## Ba6IrS2I3 (C2/m)
r2SCAN+rVV10 results
energy above hull: 4 meV/atom
cohesive energy: 4.31 eV/atom
density: 5.30 g/cm³
formation energy with spin-orbit coupling: -1.679 eV/atom

## Nb3Co8Al (R3m)
r2SCAN + SOC results
magnetic anisotropy constant: -0.012 MJ/m³
magnetic anisotropy energy: -0.0015 meV per magnetic atom

## Ti5IrGa2 (I4/mmm)
r2SCAN meta-GGA results
field gradient Vzz (Ir): 24.8 ×10²¹ V/m²
field gradient's asymmetry (Ir): 0.00
quadrupole coupling size (Ir): 489 MHz
highest NQR line (Ir): 245 MHz

## Cs3SrMn2Br9 (P-3m1)
r2SCAN + SOC results
magnetic anisotropy constant: -0.0023 MJ/m³
magnetic anisotropy energy: -0.0037 meV per magnetic atom

## Tl5AuBr8 (I-4), 197Au Mössbauer effect
r2SCAN+rVV10 results
quadrupole splitting (Au): 0.18 mm/s
field gradient Vzz (Au): 1.70 ×10²¹ V/m²
field gradient's asymmetry (Au): 0.00

## Mg2AuSn (P4/mmm), 197Au Mössbauer effect
r2SCAN meta-GGA results
quadrupole splitting (Au): 1.03 mm/s
field gradient Vzz (Au): 9.68 ×10²¹ V/m²
field gradient's asymmetry (Au): 0.00

## ScAuSn (P6_3mc)
r2SCAN meta-GGA results
field gradient Vzz (Au): 3.32 ×10²¹ V/m²
field gradient's asymmetry (Au): 0.00

## CaAg2Au (P2_1/c), 197Au Mössbauer effect
r2SCAN meta-GGA results
quadrupole splitting (Au): -1.90 mm/s
field gradient Vzz (Au): -16.9 ×10²¹ V/m²
field gradient's asymmetry (Au): 0.59

## Ni9Al2Sb (P4/mmm)
r2SCAN + SOC results
magnetic anisotropy constant: -0.10 MJ/m³
magnetic anisotropy energy: -0.011 meV per magnetic atom

## Sr2PtSi3 (P6/mmm)
r2SCAN meta-GGA results
field gradient Vzz (Pt): 42.8 ×10²¹ V/m²
field gradient's asymmetry (Pt): 0.00
field gradient's asymmetry (Si): 0.15

## interface between Ba0.7Nb0.3O1.45 and GaN
r2SCAN with hybrid band edges results
remark: a learned potential made the glass; this method missed its lab check
hole barrier: 0.344 eV

## TaNiRuIr (Pmmm), neutral vacant Ir site (VIr), Ir-rich limit
r2SCAN meta-GGA results
remark: ends as Ru on Ir's site, 4.6 Å from a vacancy of Ru
defect formation energy: 2.64 eV

## pyrite-type platinum diantimonide
PBE0 results
energy of formation: -0.64 eV/atom
experiment: formation enthalpy = -159.6 kJ/mol (powder, high-temperature direct synthesis calorimetry)

## V3PtC (R-3m)
r2SCAN meta-GGA results
volume: 12.4 Å³/atom

## NaTeF6 (P312)
r2SCAN meta-GGA results
hole mass (in the ab plane): 7.0 m_e
hole mass (along c): 10 m_e

## CaLa2Ru (R3m)
r2SCAN meta-GGA results
states at the Fermi level per eV per atom of its element (Ca 3d): 0.50
states at the Fermi level per eV per atom of its element (La 5d): 0.53
states at the Fermi level per eV per atom of its element (La 4f): 0.036
states at the Fermi level per eV per atom of its element (Ru 4d): 0.13